- spinel germanium nitride, on the r2SCAN structure: LAK calculated smallest valence-to-conduction band separation at the same k-point 3.15 eV
- calcite-type VBO3 (space group R-3c): r2SCANh calculated smallest valence-to-conduction band separation at the same k-point 1.96 eV
- cristobalite-like boron phosphate, on the r2SCAN structure: DD-RSH-CAM calculated smallest valence-to-conduction band separation at the same k-point 12.68 eV
- orthorhombic lead bromide, on the r2SCAN+rVV10 structure: HSE06 calculated smallest valence-to-conduction band separation at the same k-point 4.18 eV [measured: optical gap = 3.93 eV (8 K, two-photon excitation spectroscopy)]